Q: What does DFT-r2SCAN give for the (010) surface plane of CoSi4Ti in No. 38 (6.9 Å film)?
A: The mean density of states in a window of roughly ±0.2 eV centred on E_F is 0.377 states/eV per atom.

Task: estimate the DFT-PBE result for B substituting for C in Zr2AlC MAX phase in P63/mmc (1 in 8) (remark: doubtful: it includes the strain energy of another functional's geometry).
Answer: substitutional energy 1.26 eV

Q: What does DFT-HSE06 give for a two-dimensional structure of GeS2Sb2Te2 in No. 160 (1 layer)?
A: The calculated band-gap energy is 1.19 eV.

Task: estimate the DFT-PBEsol result for AlGaO6Y2 in No. 146.
Answer: mean atomic volume 10.5 Å3/atom

Q: What does DFT-PBEsol give for TiTaO4 in I41md?
A: The mean density of states in a window of roughly ±0.4 eV centred on E_F is 0.477 states/eV per atom, the DOS spin polarization near E_F is 40.88 % and the maximum local spin moment is 0.393 Bohr magnetons.

Task: estimate the DFT-PBE result for MoPt2-type Pt2V in No. 71.
Answer: E_form -0.56 eV/atom
When it is measured, the formation enthalpy is -111.6 kJ/mol (direct synthesis calorimetry at 1473 K).

Task: estimate the DFT (LDA) result for the (110) surface of VFeSb in F-43m (8.2 Å film).
Answer: work function Φ 4.62 eV

Task: estimate the DFT-PBEsol result for a neutral Mn vacancy defect (Vac_{Mn}) (next to 4 Ni) in Mn3Ni2PtSb3 in No. 156 (36-atom cell).
Answer: average outward relaxation of the first-neighbor shell around the defect 0.075 Å and largest displacement of a host atom 0.077 Å